Ba3GeS5 (Pnma): calculated and measured properties

### Density
| source | value | notes |
|---|---|---|
| r²SCAN+rVV10 | 4.34 g/cm³ | calculated |
| experiment | 4.329 g/cm³ | orthorhombic, single crystal, calculated from lattice parameters, X-ray |

### Volume
| source | value | notes |
|---|---|---|
| PBEsol | 26.65 Å³/atom | calculated |
| HSEsol | 26.81 Å³/atom | calculated |
| revTPSS | 27.61 Å³/atom | calculated |
| LDA | 25.73 Å³/atom | calculated |
| rev-vdW-DF2 | 27.31 Å³/atom | calculated |
| optB86b-vdW | 27.21 Å³/atom | calculated |
| SCAN | 27.86 Å³/atom | calculated |
| HSE06 | 27.94 Å³/atom | calculated |
| PBE0 | 27.92 Å³/atom | calculated |
| MS2 | 27.72 Å³/atom | calculated |
| PBE | 28.34 Å³/atom | calculated |
| revPBE+D3 | 26.97 Å³/atom | calculated |
| r²SCAN-L | 27.75 Å³/atom | calculated |
| r2SCAN | 28.01 Å³/atom | calculated |
| experiment | 27.49 Å³/atom | 296 K, diffraction |

### Band gap
| source | value | notes |
|---|---|---|
| r2SCAN | 2.52 eV | calculated |
| PBE+D3 | 2.06 eV | calculated |
| CAM-B3LYP, on the r²SCAN+rVV10 structure | 5.98 eV | calculated |
| PBE0 | 3.94 eV | calculated |
| LDA | 1.99 eV | calculated |
| PBEsol | 2.03 eV | calculated |
| HSE06 | 3.17 eV | calculated |
| vdW-DF3-opt2 | 1.99 eV | calculated |
| r²SCAN0, on the r²SCAN+rVV10 structure | 4.12 eV | calculated |
| HISS, on the r²SCAN+rVV10 structure | 3.62 eV | calculated |
| revTPSS | 2.27 eV | calculated |
| LAK, on the r²SCAN+rVV10 structure | 2.78 eV | calculated |
| HSE06+D3 | 3.21 eV | calculated |
| BEEF-vdW | 2.11 eV | calculated |
| experiment | 3.0 eV | orthorhombic, single crystal |